First-principles data

Compound; Symmetry; Case; Functional; Theoretical band gap [eV]; measured
Rb4HCl3; Pm-3m; -; HSE06; 4.27; -
cadmium sulphide; R3m; -; DD-RSH-CAM; 2.66; CdS (phase not stated): band gap = 2.4 eV (bulk crystal)
Cs2HgIBr3; Immm; -; TPSS; 0.74; -
Heusler Pd2InMg; -; -; rev-vdW-DF2; 0.00; -
CaMgAsI; R-3m; -; HSE06+D3; 2.55; -
Na2AgTlBr5Cl; P1; -; PBEsol; 0.29; -
K3NaO2; P-4m2; -; HSEsol; 2.87; -
TaNO; I41md; biaxially strained by -3% in the (001) plane; LC-ωPBE; 8.09; TaNO (phase not stated): band gap = 2.4 eV (n-type)
InGa5N6; P3m1; -; LDA; 0.75; -
Y2ScAg3; P4/mmm; -; r2SCAN+SOC; 0.00; -
Ba3NiO4; I4/mmm; -; HSE06; 3.48; -
delafossite CuInO2; R-3m; +1% uniaxial strain along [0001]; GW (G₀W₀@PBEsol); 1.37; -
MgCdZn2Te4; I-42m; -; HSE06; 2.16; -
CsBrF6; R-3m; +0.75% biaxial strain in the (11-20) plane; HSE06; 5.29; -
Mg2CdZnS4; Amm2; -; HSE06; 3.34; -
Ba4TeSe3; R-3m; -; N12; 1.71; -
Rb3InP2; Ibam; in the K3InP2 lattice; PBEsol; 0.83; -
CsNaSeF6; P312; -; HSE06; 5.80; -
half-Heusler TiIrSb; -; uniaxially strained by -2.4% along [110]; HSE06; 1.58; unstrained TiIrSb (F-43m): optical gap = 2.4 eV (diffuse reflectance)
wolframite-type scandium niobate; -; -; GW (G₀W₀@PBEsol); 5.27; optical gap = 4.8 eV (from a fit with excitons, not a Tauc plot, at room temperature, by diffuse reflectance, on a powder)
MnVSe4; P2/m; -; HISS; 0.00; -
BeAg2TiS4; I-42m; -1% uniaxial strain along [100]; TPSSh; 1.68; -
KRbS; P42/mmc; -; DSH; 4.30; -
La4S2TeSeH4; C2/m; -0.75% biaxial strain in the (010) plane; HSE06; 2.69; -